Calculated properties

According to rigid-ion Morse (force field), ordered Sn0.25Si0.75O2 (space group C2/m, monoclinic) (biaxial ε∥ = +1%, (100) plane) has an E_strain of 2.837 meV atom⁻¹ and a mean biaxial stress (tension positive) of 4.909 GPa.

According to DFT-PBEsol, In2CuSn (space group C2/m, monoclinic) (2 GPa) has a maximum distance from Cu to its first-shell neighbors of 2.687 Å and a change in cell volume of -3.044 %.

Measurements on MgTe (P63mc) find a volume of 32.42 Å³/atom (diffraction). At the r2SCAN+D3(BJ)+SOC level, MgTe (space group Fm-3m) shows a volume per atom of 26 Å3/atom.

At the DFT-PBEsol level, Sr2HfTiO6 (space group Amm2, orthorhombic) (biaxial ε∥ = -1.6%, (010) plane) shows a maximum distance from Sr to its first-shell neighbors of 3.029 Å and a strain perpendicular to the (010) plane of 1.095 %.

According to DFT-PBE, a 2D slab of ordered GaSe0.5S0.5 has a lowest optical-branch frequency at the BZ center (negative for an imaginary mode) of 58.26 cm-1.

According to PET-OMat-S+D3(BJ) (machine-learned potential), zincblende aluminium nitride has a relative energy vs. the wurtzite polymorph of 21.10 meV atom⁻¹.

According to DFT-PBE, HfTiNi2Si4 (space group Pm, monoclinic) (uniaxial strain ε = -2% along [100]) has a volume per atom of 14 Å3/atom.

At the DFT (LDA) level, Cd3SSeTe (space group P3m1, trigonal) shows an enthalpy of formation of -0.5 eV/atom.

At the DFT (LDA) level, Cs2Ge2Cl3Br3 (space group Cm) (remark: without LO-TO splitting) shows a highest phonon wavenumber at q = 0 (without LO–TO splitting) of 221 cm-1.

According to DFT-PBE, a 2D slab of plumbous chloride (PbCl2) has an ionisation energy of 7.5 eV.

At the PBE+D3(BJ) level, SnTiS4 (space group P3m1, trigonal) (remark: doubtful) shows a hole effective mass mh* harmonically averaged over directions of 0.748 mₑ.

According to DFT-PBEsol, Zn7S6Se (space group Imm2, orthorhombic) has a calculated bandgap energy of 1.8 eV.

According to DFT-PBE, barium hafnium sulfide (BaHfS3) (space group Pm-3m, cubic) has an energy per atom referenced to the P4mm structure of 0.00 meV atom⁻¹.

At the DFT-PBE level, SrCaSn2O6 (space group P4/mmm, tetragonal) shows a D_calc of 5.600 g/cm3, an average distance from each atom to its closest neighbor of 2.212 Å, an a-axis lattice constant of 5.784 Å, a unit-cell parameter c of 4.088 Å and an average nearest-neighbor distance at the 6-coordinate Sn site of 2.045 Å.

At the DFT (LDA) level, ordered Zn3As1.5P0.5 (space group R-3m, rhombohedral) shows a DOS within ~0.2 eV of EF of 0.178 states/eV per atom.

At the DFT-r2SCAN level, InAlPSb (space group Pmm2, orthorhombic) (biaxial ε∥ = -1.5%, (010) plane) shows an a-axis lattice constant of 4.149 Å, a b-axis lattice constant of 4.329 Å, a unit-cell parameter c of 5.949 Å, a D_calc of 4.577 g/cm3, an average distance from each atom to its closest neighbor of 2.512 Å and a shortest In nearest-neighbour distance of 2.585 Å.